Q: What does r2SCAN+rVV10 give for La3Pt2Ge2 in Immm (on the lattice of La3Ni2Ge2)?
A: The density of states within about 0.2 eV of the Fermi level is 0.566 states/eV per atom.

Q: What does r2SCAN+D3(BJ) give for 1T-TiTe2 in P-3m1?
A: The volume is 27.0 Å³/atom.
Experiment gives it a volume of 26.76 Å³/atom (diffraction).

Q: What does HSEsol give for Y4SnPTe2 in Imma (C2/m order with 62% unlike pairs)?
A: The density of states within about 0.4 eV of the Fermi level is 0.233 states/eV per atom.

Task: estimate the PBEsol result for LiS8 in Cm.
Answer: density of states within about 0.2 eV of the Fermi level 0.189 states/eV per atom

Q: What does EAM (force field) give for intermetallic ZrMo7 in P4/mmm?
A: The volume is 16.2 Å³/atom.

Task: estimate the PBEsol result for Ru7Al in Fm-3m (+6.75% shear strain between [110] and [001]).
Answer: calculated band gap 0.00 eV

Task: estimate the r²SCAN result for Sc3Sb2Te in C2/c.
Answer: density 5.479 g/cm³, mean distance to the nearest neighbour 2.914 Å, lattice constant a 7.215 Å, lattice constant b 12.51 Å, lattice constant c 7.210 Å and β of the conventional cell 109.5 °

Task: estimate the rVV10 result for intermetallic FeCoPd6 in P4/mmm (remark: without LO-TO splitting).
Answer: highest zone-center phonon frequency 215 cm-1

Task: estimate the PBEsol result for intermetallic MoNi4Pd2Zn in P-4m2.
Answer: volume 12.3 Å³/atom

Task: estimate the HSE06+D3 result for C10H6Se2 in P-1 (at 1 GPa).
Answer: volume 11.3 Å³/atom
When C10H6Se2 (P-1) at ambient pressure is measured, the volume is 12.25 Å³/atom (298 K, diffraction).

Task: estimate the r²SCAN result for In2Al2P3Sb in R3m.
Answer: formation energy -0.38 eV/atom

Q: What does r²SCAN give for Al2Ba3GaIr3Sr3 in Cm (+1.6% uniaxial deformation along [010], cell otherwise fixed)?
A: The mean distance to the nearest neighbour is 2.895 Å, the shortest distance from Al to its first shell of neighbours is 2.497 Å and the longest distance from Al to its first shell of neighbours is 2.511 Å.